Simulation summary

[DD-r2SCANH with spin-orbit coupling] InNaK2F6 in Fm-3m, cubic: theoretical band gap = 11.65 eV
[HSE06 hybrid DFT] copper(I) tetracyanoborate in P-43m, cubic: theoretical band gap = 4.83 eV
[DD-r2SCANH with spin-orbit coupling] Zn2Sn2AsP3 in C2: theoretical band gap = 1.39 eV
[DD-r2SCANH with spin-orbit coupling] Mg2ZnO3 in P-3m1: theoretical band gap = 6.58 eV
[DD-RSH-CAM with spin-orbit coupling] RbLaNb2O7 in Imma: theoretical band gap = 4.83 eV
[G0W0 with spin-orbit coupling] Ge2N3H in Cmc2_1, orthorhombic: theoretical band gap = 5.04 eV
[r2SCAN meta-GGA] Sn7Cu2La3 in Cmmm, orthorhombic: theoretical band gap = 0.00 eV
[HSE06 hybrid DFT] InY3O6 in R-3, rhombohedral: theoretical band gap = 5.25 eV [observed: Y1.5In0.5O3 (alloy, Ia-3): band gap = 4.7 eV (film, UV-vis transmission)]
[HSE06 hybrid DFT] IrLaO3 in Pnma, orthorhombic: theoretical band gap = 2.30 eV
[HSE06 hybrid DFT] Bi2Sr4O in I4mm, tetragonal: theoretical band gap = 1.47 eV
[HSE06 hybrid DFT] cubic double perovskite lead scandium tantalum oxide: theoretical band gap = 3.65 eV
[HSE06 hybrid DFT] black phosphorus (P) in Cmce, orthorhombic: theoretical band gap = 0.67 eV [observed: band gap = 0.3 eV (A17)]